DFT results

baddeleyite (zirconium oxide), (0 0 1)-oriented surface, d_slab = 7.8 Å; LDA; ionization potential (IP): 7.53 eV
SnGeSTe(0 1 0) slab (space group Cm), d_slab = 8.4 Å; HSE06@PBE; ionization potential (IP): 5.03 eV
CaCl2, (001) film, about 10 Å thick, with Ba for the outermost Ca; LDA; ionization potential (IP): 5.56 eV
Al5PAs3Sb(11-20) slab (space group R3m), d_slab = 8.1 Å; PBE+D3(BJ); ionization potential (IP): 5.15 eV
alpha-SnSe (space group Pnma), sheet, 1 layer; LDA; ionization potential (IP): 4.38 eV [expt.: SnSe (orthorhombic (GeS-type, Pnma)): ionisation energy = 4.92 eV ((100) face, XPS secondary cut-off)]
CdSiNSb (space group P3m1), (11-20) surface, 9.8 Å film; LDA; ionization potential (IP): 4.96 eV
Ga2In4TeSe5 (space group Cm), isolated sheet, thickness of 2 layers; PBE+D3(BJ); ionization potential (IP): 5.46 eV
diamond cubic Si (space group Fd-3m), (110) surface, 9.6 Å film, hydrogen-capped; PBEsol; ionization potential (IP): 4.67 eV
In2CS(11-20) slab (space group R3m), d_slab = 7.7 Å; PBEsol; ionization potential (IP): 4.98 eV
paraguanajuatite (bismuth triselenide), isolated sheet, thickness of 3 layers; HSE06; ionization potential (IP): 5.83 eV
BPC2, slab model of the (110) surface, approximately 11 Å in thickness, {112}-oriented with respect to the parent tetragonal axes; HSE06@PBE; ionization potential (IP): 5.18 eV
beta-gallia(1 0 0) slab (space group C2/m), d_slab = 6.0 Å; vdW-DF2; ionization potential (IP): 7.42 eV
Ta2O5 (space group Cmmm), (010) surface, 13.1 Å film; PBE; ionization potential (IP): 5.60 eV
Sc3InN4 (scandium indium nitride) (space group I4/mmm), (1 0 0)-oriented surface, d_slab = 6.8 Å; r2SCAN; ionization potential (IP): 4.08 eV
Sn5ZnO6 (tin zinc oxide) (space group Pmm2), isolated sheet, thickness of 2 layers; LDA (remark: doubtful); ionization potential (IP): 4.43 eV
CdCl2, Br substituting for Cl in a sheet, 1 in 24; TPSS; ionization potential (IP): 7.98 eV